Calculated properties

At the HSE06 level, Ca₂Ti₂SnSiO₁₀ (#5) ((010) in-plane biaxial strain of +1.5%) shows an average volume per atom of 12.7 Å³ per atom.

According to HSEsol, the V-Mo-Au compound V₂MoAu (#123) has an average volume per atom of 14.3 Å³ per atom.

At the MACE-MPA-0+D3(BJ) (machine-learned potential) level, chalcopyrite CuAlTe₂ shows an average volume per atom of 27.1 Å³ per atom.

According to HSE06, Mg₂Nb₂O₇ (magnesium niobium oxide) (#12) has an average volume per atom of 13.5 Å³ per atom.

According to HSE06+D3, BClBrI (#11) (P = 3 GPa) has an average volume per atom of 26.9 Å³ per atom.

According to PBEsol, CaAgCdSi2 (I-4m2) has an average volume per atom of 19.5 Å³ per atom.

At the PBEsol level, MoCo2 (Immm) (+3% biaxial strain in the (001) plane) shows an average volume per atom of 12.2 Å³ per atom.

According to r2SCAN, Pd5Sn (C2/m) has an average volume per atom of 15.6 Å³ per atom.

At the LDA level, Li₂ScGaTe₄ (lithium scandium gallium telluride) (#82) shows an average volume per atom of 30.1 Å³ per atom.

At the r2SCAN+rVV10 level, ordered Ta₁.₅Nb₀.₅Cr (#123) shows an average volume per atom of 15.7 Å³ per atom.

According to BEEF-vdW, Fe3CoMn2 (P4/mmm) (at 10 GPa) (remark: doubtful) has an average volume per atom of 10.6 Å³ per atom.

At the SCAN+rVV10 level, Tl₂PdClBr₃ (#38) shows an average volume per atom of 32.3 Å³ per atom.

At the r2SCAN-L level, CaPd2P4 (I4/mmm) shows an average volume per atom of 19.2 Å³ per atom.

According to PBEsol, MgPbSn4SeS5 (Pm) has an average volume per atom of 23.7 Å³ per atom.

At the HSE06 level, the Y-Ti-Pd-Cu compound YTiPdCu (#216) shows an average volume per atom of 18.9 Å³ per atom.

According to HSE06, TaW₂B₆ (tantalum tungsten boride) (#166) has an average volume per atom of 8.8 Å³ per atom.

At the PBEsol level, BaAg₂SiS₃Se (#1) shows an average volume per atom of 22.9 Å³ per atom.

According to r2SCAN, LiBaInSb₂ (lithium barium indium antimonide) (#119) has an average volume per atom of 30.3 Å³ per atom.

At the mBEEF level, ZrSi₂ (zirconium silicide) (#180) shows an average volume per atom of 16.4 Å³ per atom. Measurements on ZrSi2 (Cmcm) find a volume of 16.79 Å³/atom (diffraction).

According to r2SCAN, W₄GaC₂As (#187) has an average volume per atom of 13.4 Å³ per atom.

According to BLYP, Na₂Bi₂O₂SSe (#99) (+0.75% uniaxial strain parallel to [001]) has an average volume per atom of 20.8 Å³ per atom.

At the HSE12 level, Ag₃O (silver oxide) (#162) shows an average volume per atom of 15.5 Å³ per atom. Measurements on Ag3O (P-31m) find a volume of 15.16 Å³/atom (diffraction).

At the PET-OMAD-S (machine-learned potential) level, ordered Sn₀.₅Ge₀.₂₅Si₀.₂₅ (#160) shows an average volume per atom of 27.7 Å³ per atom.

At the r2SCAN level, RhAsSe (#198) (P = 20 GPa) shows an average volume per atom of 15.9 Å³ per atom.

According to HSE12s, Ti2N (P-3m1) has an average volume per atom of 12.1 Å³ per atom. Experimentally, Ti2N (I41/amd) has a volume of 12.58 Å³/atom (diffraction).

At the LDA level, BaSr₂O₃ (barium strontium oxide) (#71) shows an average volume per atom of 18.4 Å³ per atom.

According to PBEsol, the V-Al compound V₂Al (#139) has an average volume per atom of 13.8 Å³ per atom.

According to PBEsol, AlN (P42/mnm) (at 3 GPa) has an average volume per atom of 10.7 Å³ per atom. Experiment gives AlN (P63mc) at ambient pressure a volume of 10.43 Å³/atom (diffraction).

According to PBEsol, NaKInGaF₆ (#216) has an average volume per atom of 14.5 Å³ per atom.

At the PBEsol level, the Rh-Ni-Zn compound RhNiZn₂ (#225) shows an average volume per atom of 12.4 Å³ per atom.

According to PBEsol, Nb2MoRu (Fm-3m) has an average volume per atom of 15.8 Å³ per atom.

At the PET-OMAD-S (machine-learned potential) level, BaZnAgSnGe (#44) shows an average volume per atom of 23.5 Å³ per atom.